Co1 Fe1 Ni1 (space group P3m1), +2% uniaxial strain along [0001] | DFT (PBEsol) | magnetic moment: 1.56 μB/atom; vs lab value: unstrained Fe0.3333Co0.3333Ni0.3333 (alloy, Fm-3m): saturation moment per atom 1.7 μB (5 K, SQUID magnetometry)
L12 TiCo3 (space group Pm-3m), at 16 GPa | DFT (PBEsol) (remark: doubtful) | magnetic moment: 0.08 μB/atom
hexagonal YFeO3 (space group P6_3/mmc), +4.5% biaxial strain in the (0001) plane, other dimensions held | r2SCAN meta-GGA (remark: not the ground state) | magnetic moment: 1.00 μB/atom
MnRh6Co (space group P-6m2), -1.2% uniaxial strain along [1-100] | DFT (PBE) | magnetic moment: 0.04 μB/atom
CaV4O7 (space group C2/c) | r2SCAN meta-GGA | magnetic moment: 0.67 μB/atom
O13 V6 (space group C2/m), -1.5% biaxial strain in the (001) plane, other dimensions held | DFT (PBE) | magnetic moment: 0.20 μB/atom
CoNiCu (space group C2), -4.5% biaxial strain in the (010) plane | AM05 | magnetic moment: 0.69 μB/atom
Fe3HgC (space group Pm-3m) | DFT (PBE) | magnetic moment: 1.28 μB/atom
Ni (space group Fm-3m) | PW91 | magnetic moment: 0.63 μB/atom; vs lab value: saturation moment per atom 0.6 μB (fcc)
Sr2MoCrO6 (space group P-1) | r2SCAN meta-GGA | magnetic moment: 0.20 μB/atom
Cl4 Cr4 O1 S3 (space group Pmm2) | DFT (PBE) | magnetic moment: 1.00 μB/atom
ThFe2 (space group Fd-3m), at 12 GPa | DFT-LDA | magnetic moment: 0.81 μB/atom
Mn1 S2 Zn1 (space group Cm), -0.5% biaxial strain in the (001) plane | DFT (PBE) | magnetic moment: 0.00 μB/atom
tolbachite (CuCl2), +1.5% shear strain between [100] and [010] | DFT (PBEsol) | magnetic moment: 0.00 μB/atom
Fe1 Ni1 (space group Pm-3m) | DFT-LDA | magnetic moment: 1.66 μB/atom; vs lab value: Fe0.5Ni0.5 (alloy, Fm-3m): saturation moment per atom 1.69 μB (experimental value quoted from Swartzendruber et al.)
K2MnS2 (space group Ibam) | DFT (PBE) (remark: not the ground state) | magnetic moment: 1.00 μB/atom